First-principles data

We ran SCAN on PdNiSi2 (space group Pmm2) and found that its density of states within about 0.4 eV of the Fermi level is 0.278 states/eV per atom.

We ran r2SCAN on CsCl-type LuAu and found that its density of states within about 0.4 eV of the Fermi level is 0.477 states/eV per atom.

We ran PW91 on As2CrO6 (space group P-31m) and found that its density of states within about 0.4 eV of the Fermi level is 0.288 states/eV per atom, its spin polarisation near the Fermi level is 43.02 % and its largest spin moment on one atom is 3.210 μB.

We ran PBEsol on a neutral Al-on-Au antisite defect (Al_Au) in Au-Cu-Al compound AuCuAl4 (space group I422) (supercell of 24 atoms) and found that its density of states within about 0.4 eV of the Fermi level is 0.302 states/eV per atom.

When the Ti-Nb-Al compound Ti4Nb3Al9 (space group P4/mmm) is calculated with MS2, the density of states within about 0.4 eV of the Fermi level is 0.605 states/eV per atom.

We ran PBEsol on a neutral missing Si atom (v_Si) in Hf2Si2PI (space group P4mm) (supercell of 24 atoms) and found that its density of states within about 0.4 eV of the Fermi level is 0.321 states/eV per atom.

We ran revPBE on a N-for-C substitution (N_C) (site 1 of 6) in NbSiC2 (space group P3m1) (dopant: N, 16.7%) and found that its density of states within about 0.4 eV of the Fermi level is 0.402 states/eV per atom.

We ran LDA on Bi substituting for Sb in SrAg4Sb2 (space group R-3m) (1 in 8) and found that its density of states within about 0.4 eV of the Fermi level is 0.159 states/eV per atom.

We ran PBE on a neutral missing Ni atom (v_Ni) (site 2 of 2) in PdNiGeSi (space group Pm) (supercell of 32 atoms) and found that its density of states within about 0.4 eV of the Fermi level is 0.290 states/eV per atom.

When a neutral Si-on-Ge antisite defect (Si_Ge) in ordered Ge0.25Si0.75 (space group R-3m) (supercell of 32 atoms) is calculated with GFN1-xTB (tight binding), the density of states within about 0.4 eV of the Fermi level is 0.720 states/eV per atom.

When a neutral missing N atom (v_N) (next to 2 Ti and 4 Zr) in ordered Zr0.5Ti0.5N (space group Pmmn) (supercell of 32 atoms) is calculated with PBE, the density of states within about 0.4 eV of the Fermi level is 0.409 states/eV per atom.

We ran LDA on ordered SnSTe0.5Se0.5 (space group P3m1) and found that its density of states within about 0.4 eV of the Fermi level is 0.275 states/eV per atom.

When an Au-for-Ag substitution (Au_Ag) in Ag-In compound AgIn (space group P-6m2) (site fraction 1/18) is calculated with PBE, the density of states within about 0.4 eV of the Fermi level is 0.340 states/eV per atom.

When Co2PtPdSi2 (cobalt platinum palladium silicide) (space group P-4m2) is calculated with SCAN, the density of states within about 0.4 eV of the Fermi level is 0.463 states/eV per atom.

When 3R-CaSi2 (space group R-3m) (under -1.2% of biaxial strain in the (0001) plane) is calculated with PBEsol (remark: doubtful), the density of states within about 0.4 eV of the Fermi level is 0.230 states/eV per atom.

We ran PBEsol on bcc iron (space group Im-3m) and found that its density of states within about 0.4 eV of the Fermi level is 0.937 states/eV per atom, its spin polarisation near the Fermi level is 34.69 % and its largest spin moment on one atom is 2.091 μB. When Fe (Im-3m) is measured, the ordered moment is 2.2 μB (for Fe, neutron scattering).